Zr5RuSb3(11-22) surface (P63/mcm, hexagonal)
functional: r2SCAN
surface energy: 1.20 J/m²

MgCd4O5 (I4/m, tetragonal)
functional: r2SCAN
electronic permittivity by r2SCAN: 5.17

GdNi7O12 (Im-3, cubic)
functional: r2SCAN+U
volume: 9.3 Å³ per atom

BiSbTe2S (R3m, rhombohedral)
functional: optB86b-vdW
exfoliation energy: 22.9 meV/Å²

Ca3Pd4Bi8 (Pbam, orthorhombic)
functional: r2SCAN+rVV10
bulk modulus: 58 GPa

LaP7 (P21/c, monoclinic)
functional: r2SCAN+rVV10
energy of formation: -0.54 eV per atom

MgAg3In3 (Ia-3d)
functional: r2SCAN
volume: 21.2 Å³ per atom

SrGaSiH (P3m1, trigonal)
functional: r2SCAN
energy of formation: -0.51 eV per atom

MgNiGa2Cr2O8 (C2), ion: Cu, by: interstitial, directions: 1
functional: r2SCAN+U (on a learned potential's structures, which DFT didn't relax again where its forces were small, with any size correction from that potential's own relaxations)
remark: here with no correction for the supercell's size
migration barrier for interstitial Cu along the easiest path: 0.588 eV

kesterite-type Cu2ZnSnS4
functional: r2SCAN
calculated band gap: 0.47 eV

InGa3O6 (P-1)
functional: HSE06
calculated band gap: 3.76 eV
measured: (In0.25Ga0.75)2O3 (alloy): band gap = 4.55 eV (PLD film)

CaIr2GaSi (P4/nmm, tetragonal)
functional: r2SCAN
bulk modulus: 157 GPa

Ba2ZnS3 (Pnma, orthorhombic), neutral vacancy on the sulfur sublattice
functional: r2SCAN
change of the net moment by a vacancy: 0.00 μB

As4Te3S3 (Pmc21)
functional: r2SCAN+rVV10
energy of formation: 0.00 eV per atom

Ba7BiRu16O48 (P31m)
functional: r2SCAN
shear modulus: 36 GPa
Young's modulus: 96 GPa

rock-salt CaO (Fm-3m), (100) surface, against: CdTe
functional: r2SCAN+rVV10
semilocal ionisation energy: 4.42 eV
semilocal electron affinity: 0.26 eV
measured: CaO (Fm-3m): electron affinity = 1 eV

Cu2MgSiS4 (Pmn21)
functional: HSE06
calculated least direct gap: 3.11 eV
measured: band gap = 3.2 eV (powder, UV/Vis/NIR diffuse reflectance)

orthorhombic Al2Mo3O12, neutral vacancy on the oxygen sublattice
functional: r2SCAN
change of the net moment by a vacancy: 0.00 μB

Cu3TaTe4 (P-43m, cubic)
functional: an optimally tuned hybrid with spin-orbit coupling
calculated band gap: 1.75 eV

Zr5CuSn3 (P63/mcm, hexagonal)
functional: r2SCAN
net moment: 0.00 μB per atom

Zn4TeSe3 (R3m), interstitial Cu
functional: r2SCAN+rVV10
binding energy of one added Cu atom: -2.54 eV
volume that one added Cu atom takes up: 18.1 Å³
change of the cell's net moment with one Cu atom added: 0.00 μB

Pr2Rh3Ge(01-12) surface (R-3m, rhombohedral)
functional: r2SCAN
surface energy: 1.29 J/m²

Lu2Ge2O7 (C2/m)
functional: LDA
energy of formation: -2.88 eV per atom

Sr3Zr2O7 (Cmc21, orthorhombic)
functional: HSE06
calculated least direct gap: 5.38 eV